Simulation summary

| Formula | Space group | System | Method | Remark | Theoretical band gap [eV] | experiment |
|---|---|---|---|---|---|---|
| SnSrHf2O6 | #38 | - | DFT (PBE) | - | 3.43 | - |
| Al3PAs2 | #36 | +3% uniaxial strain along [010], other dimensions held | HSE06@PBE | - | 2.25 | - |
| Au4NF | P-43m | at 2.5 GPa | B3LYP | - | 1.15 | - |
| ordered MgSn0.5Si0.5N2 | #82 | at 8 GPa | GW (G0W0 from PBE) | - | 3.79 | - |
| SrAl2HfO6 | #164 | - | HSE06@PBE | - | 4.51 | - |
| Zr2SiPb | #31 | -3% uniaxial strain along [010] | HSE06 hybrid DFT | doubtful: the step to a band edge, which was taken from another method's bands, may not hold here | 0.00 | - |
| HfPtSe2Te2 | #10 | at 1.5 GPa | r2SCAN meta-GGA | - | 0.00 | - |
| Y2O3 | Pbcn | - | DFT (PBEsol) | - | 4.27 | Y2O3 (Ia-3): band gap = 5.6 eV (approximate) |
| NiAsS3 | - | sheet, on the lattice of NiPS3 | DFT (PBEsol) | - | 0.00 | - |
| TiNbCAl | #160 | - | DFT (PBE) | - | 0.00 | - |
| GeBi2Sb2Te7 | #164 | - | HSE06@PBE | doubtful: the step to a band edge, which was taken from another method's bands, may not hold here | 0.45 | - |
| MgHgZnS3 | #156 | - | GW (G0W0 from PBE) | - | 1.60 | - |
| Bi4PO4I | #12 | - | HSE06+D3(BJ)-ATM | - | 1.03 | - |
| Fe2Sb | P4/nmm | on the lattice of Fe2As | WC | - | 0.00 | - |
| beta-Ga2O3 | C2/m | +2% biaxial strain in the (001) plane | DFT (PBE) | - | 1.68 | unstrained Ga2O3 (C2/m): band gap = 4.9 eV (bulk) |
| CuBr-IV | #129 | +0.75% biaxial strain in the (001) plane | PBE+D3(BJ) | doubtful: the cell may not be fully relaxed | 0.88 | unstrained CuBr (zincblende, F-43m): band gap = 3.0 eV (direct, approximate) |
| NbWCN | #156 | +2.25% biaxial strain in the (0001) plane | r2SCAN meta-GGA | - | 0.00 | - |
| Hf2SnS3Se3 | - | sheet, +3% biaxial strain in its plane | DFT (PBE) | - | 0.56 | - |
| AlSn | #187 | -1.5% uniaxial strain along [0001] | DFT (PBE) | - | 0.00 | - |
| W3Mo5N8 | P-3m1 | - | PW91 | - | 0.00 | - |
| Zn3SeTe2 | P63mc | - | GLLB-SC | - | 1.07 | - |
| ferroelectric LiNbO3 | - | +3% biaxial strain in the (0001) plane | GLLB-SC | - | 5.91 | unstrained LiNbO3 (trigonal, R3c): band gap = 4.2 eV (single crystal) |
| ordered LiCl0.8Br0.2 | #139 | - | PBEsol0 | - | 7.72 | - |
| Na3PBr6 | #225 | at 1 GPa | HSE06 hybrid DFT | - | 2.81 | - |
| 2H-WSe2 | P63/mmc | +3% shear strain between [1-100] and [0001] | B3PW91 | - | 1.79 | unstrained WSe2 (P63/mmc): band gap = 1.25 eV (an indirect gap, at an unstated temperature) |
| HfSiO4 | #65 | +4.5% shear strain between [010] and [100] | HSE06@PBE | - | 3.81 | unstrained HfSiO4 (amorphous): band gap = 6.0 eV |
| KCdSb | P4/nmm | - | AM05 | - | 0.00 | - |
| ordered Hg0.25Zn0.75S | #156 | - | HSE06@PBE | - | 1.74 | - |
| Li2Mg3As2Te | #123 | - | DFT-LDA | - | 0.00 | - |
| Ni2Si | #62 | +1% uniaxial strain along [001] | DFT (PBEsol) | - | 0.00 | unstrained Ni2Si (Pnma): band gap = 0 eV (metallic, no gap) |
| Mo2TiS3Se3 | - | 2D form | DFT (PBE) | - | 0.00 | - |
| BiAlO3 | #167 | - | HSE06@PBE | - | 3.58 | - |